We ran PBEsol on orthorhombic Ni3Sb and found that its enthalpy of formation is -0.18 eV atom⁻¹. When it is measured, the formation enthalpy is -75.3 kJ/mol (δ). We ran r2SCAN+U on Y2Cu2O5 in Pna2_1 and found that its enthalpy of formation is -2.54 eV atom⁻¹. Measurements on it find a formation enthalpy of -2210 kJ/mol (powder, 298.15 K). We ran r²SCAN on LiCa2Si2 in C2/m and found that its enthalpy of formation is -0.48 eV atom⁻¹. When Al2CS in R-3m is calculated with r2SCAN+rVV10, the enthalpy of formation is -0.73 eV atom⁻¹. We ran r²SCAN on LaBi2O4Br in P4/mmm and found that its enthalpy of formation is -2.12 eV atom⁻¹. We ran r²SCAN on Nd3Ni2Al5 in Immm and found that its enthalpy of formation is -0.40 eV atom⁻¹. We ran r²SCAN on Zr2AlSi in Amm2 and found that its enthalpy of formation is -0.79 eV atom⁻¹. We ran r²SCAN on Ba2H3I in P-3m1 and found that its enthalpy of formation is -1.06 eV atom⁻¹. When CaZrP2 in R-3m is calculated with r²SCAN, the enthalpy of formation is -1.48 eV atom⁻¹. We ran r²SCAN on Ba5P4 in Cmce and found that its enthalpy of formation is -1.27 eV atom⁻¹. We ran r²SCAN on LaMgNi4 in F-43m and found that its enthalpy of formation is -0.24 eV atom⁻¹. We ran r²SCAN on Ti5NbC5 in C2/m and found that its enthalpy of formation is -0.91 eV atom⁻¹. We ran r2SCAN+rVV10 on Ge3As2P in C2/m and found that its enthalpy of formation is -0.04 eV atom⁻¹. When Li5InCl8 in Cmmm is calculated with r²SCAN, the enthalpy of formation is -1.88 eV atom⁻¹. When SrCaMgP2 in Cmc2_1 is calculated with r2SCAN+rVV10, the enthalpy of formation is -1.27 eV atom⁻¹. When PdCu4 in P4_2/m is calculated with r²SCAN, the enthalpy of formation is -0.07 eV atom⁻¹.